[HSE06] Al2Ti3Hf in P-3m1, #164, Zr atom occupying a Ti lattice site (Zr_Ti) (14-fold site), 11.1% Zr substitution: D(E) averaged from about 0.4 eV below to about 0.4 eV above EF = 0.696 states/eV per atom
[optB88-vdW] W in Im-3m: D(E) averaged from about 0.4 eV below to about 0.4 eV above EF = 0.552 states/eV per atom
[optPBE-vdW] Ni6FeMn in P4/mmm, #123: D(E) averaged from about 0.4 eV below to about 0.4 eV above EF = 0.868 states/eV per atom, spin polarization P close to the Fermi level = -18.27 %, maximum local spin moment = 3.224 μ_B
[LDA] BiNiTe(11-20) in P3m1, #156, thickness t = 12.0 Å: D(E) averaged from about 0.2 eV below to about 0.2 eV above EF = 0.437 states/eV per atom
[AM05] Al4Fe3VMn4Ti4 in P-43m, #215 (remark: doubtful): net magnetization = 0.72 μ_B/atom
[LDA] LiNaTe in Pnma, #62: calculated band-gap energy = 2.44 eV
[HSE12s] Sc2Te3(010) in P21/m, #11, thickness t = 10.1 Å: EA = 4.28 eV
[HSE06] TiHfTe4 in Imma, #74: calculated band-gap energy = 0.00 eV
[LDA] Fe3GeTe2 in P63/mmc: D(E) averaged from about 0.4 eV below to about 0.4 eV above EF = 0.674 states/eV per atom, spin polarization P close to the Fermi level = -10.47 %, maximum local spin moment = 2.667 μ_B; vs expt.: ordered moment 1.625 μB (for Fe, saturation moment per Fe at 0 K)
[r2SCAN] Ni2AgAl3 in P3m1, neutral Ni vacancy (6-fold site), 24-atom cell: greatest distance moved by any host atom = 0.046 Å
[r2SCAN+rVV10] Pb2Ag5O6 in P-31m, #162: D(E) averaged from about 0.4 eV below to about 0.4 eV above EF = 0.101 states/eV per atom
[r2SCAN] WYN2 in Pnma, #62: calculated band-gap energy = 0.00 eV
[HSE06] AgSn2Sb3 in Cc, Si substituting for Sn (site 2 of 2), 1 in 12: D(E) averaged from about 0.4 eV below to about 0.4 eV above EF = 0.087 states/eV per atom
[r2SCAN+D3(BJ)-ATM] Ti2HfGeO8 in Immm, #71, P atom occupying an O lattice site (P_O) (next to 1 Hf and 2 Ti), 1 of 32 replaced: cell spin magnetic moment = 1 μ_B, maximum local spin moment = 0.487 μ_B
[MACE-MPA-0 (machine-learned potential)] La2Ag3Cu in Pmm2: V/N = 24.2 Å3/atom
[LDA] Ag2CO3 in P21/m, Ir substituting for Ag, 25% Ir (remark: doubtful): cell spin magnetic moment = 0.465 μ_B, maximum local spin moment = 0.365 μ_B
[HISS] CdMg2Te3(010) in Cc, #9, thickness t = 6.8 Å: calculated band-gap energy = 3.13 eV
[r2SCAN] WSrO4 in C2/c, #15, Ta atom occupying a Sr lattice site (Ta_Sr), 1 of 4 replaced: cell spin magnetic moment = 1 μ_B, maximum local spin moment = 0.121 μ_B
[HSE06] Sn4Cu3AgCa2 in P-4m2, #115, neutral Ca vacancy (V_Ca), supercell of 30 atoms: D(E) averaged from about 0.4 eV below to about 0.4 eV above EF = 0.375 states/eV per atom
[r2SCAN] W4V5 in I4/mmm, #139: V/N = 14.4 Å3/atom
[r2SCAN] CdCs2S2 in Ibam, #72: calculated largest Eg near the Fermi energy = 2.833 eV, calculated gap between the highest occupied and lowest unoccupied levels = 2.833 eV
[HSE06] Pb6S2Se3Te in P3m1, #156, neutral Pb vacancy (V_Pb) (site 6 of 6), supercell of 36 atoms: calculated largest Eg near the Fermi energy = 0.999 eV
[HSE06] In4AuPdSr2 in Amm2, #38, Ni atom occupying a Pd lattice site (Ni_Pd), 1 of 4 replaced: D(E) averaged from about 0.4 eV below to about 0.4 eV above EF = 0.347 states/eV per atom
[r2SCAN] Sn2In4Au3(100) in I-4m2, #119, thickness t = 9.3 Å: mean nearest-neighbour distance = 2.821 Å, slab thickness d between the centres of the outermost atoms = 7.553 Å, shortest interatomic distance = 2.749 Å
[PBEsol+DMFT] InNiPtHf(110) in F-43m, #216, thickness t = 6.8 Å: maximum dynamically screened moment of a d shell in the paramagnetic state = 0.087 μ_B, max. instantaneous d moment = 1.015 μ_B, quasiparticle mass enhancement factor m*/mb = 1.150
[r2SCAN+rVV10] CrRbCl3 in P-1, #2 (remark: not the ground state): calculated largest Eg near the Fermi energy = 0.881 eV, calculated gap between the highest occupied and lowest unoccupied levels = 0.881 eV
[MGGAC] SrGeV2O8(100) in C2/m, #12, thickness t = 12.6 Å: ionization energy = 6.84 eV
[PBEsol] ZrMnZn4 in F-43m: D(E) averaged from about 0.4 eV below to about 0.4 eV above EF = 0.424 states/eV per atom, spin polarization P close to the Fermi level = -71.02 %, maximum local spin moment = 2.082 μ_B, magnetocrystalline anisotropy energy (MAE, easy axis positive) = 0.000 meV atom⁻¹, MCA energy density (+ easy axis, − easy plane) = 0.000 MJ/m³, local orbital moment on the most magnetic species = 0.013 μ_B
[HSE06] Rh5Sr2Ge4 in Fmmm, #69, Al atom occupying a Ge lattice site (Al_Ge), 1 of 12 replaced: D(E) averaged from about 0.4 eV below to about 0.4 eV above EF = 0.285 states/eV per atom
[HSE06] HfCaO3(0001) in R-3, #148, thickness t = 10.1 Å: calculated smallest valence-to-conduction band gap at the same k-point = 4.621 eV
[RS-DDH] MgO in Fm-3m, Ca substituting for Mg, 1 in 27: calculated largest Eg near the Fermi energy = 7.750 eV, calculated gap between the highest occupied and lowest unoccupied levels = 7.750 eV; vs expt.: undoped MgO (magnesia, Fm-3m): band gap 7.8 eV
[PBEsol] Mo2CaSrO8 in I-4, #82: ε(0) = 11.1